SrPt2ZnGa (#119) was studied in r²SCAN, where its volume equals 19.9 Å³ per atom.

InBiS2 (#166) was studied in AM05, where its volume equals 25.6 Å³ per atom.

GaAl2N3 (I-4m2) (+1.6% uniaxial strain along [100]) was studied in r²SCAN, where its volume equals 10.8 Å³ per atom.

Within r²SCAN, Y3As2Bi (#164) (biaxial ε∥ = +1.6%, (0001) plane) is found to have a volume of 27.3 Å³ per atom.

TaMnIr2 (P4/mmm) was studied in HSEsol (remark: doubtful: it relaxed to a cell whose proportions differ from the given one's by over 8%), where its volume equals 14.7 Å³ per atom.

WMoIrNi (#47) was studied in LDA, where its volume equals 13.6 Å³ per atom.

Within AM05, Mg2CuAlSe4 (#121) (biaxial ε∥ = +1.5%, (100) plane) is found to have a volume of 24.1 Å³ per atom.

Within LDA, Cs2ScAlTe4 (C2) is found to have a volume of 38.3 Å³ per atom.

Within HSE, In4BNP4 (#160) is found to have a volume of 20.6 Å³ per atom.

CdHgS2 (#122) (biaxial ε∥ = +1%, (100) plane) was studied in SevenNet-0+D3(BJ) (machine-learned potential), where its volume equals 25.8 Å³ per atom.

CsFeF6 (R-3m) was studied in PBEsol+U, where its volume equals 17.1 Å³ per atom.

Experimentally, unstrained SrSiO3 (C2/c) has a volume of 14.92 Å³/atom (293 K, diffraction). Within GGA-PBEsol, SrSiO3 (strontium metasilicate) (#221) (-1.6% [110] uniaxial strain) is found to have a volume of 9.7 Å³ per atom.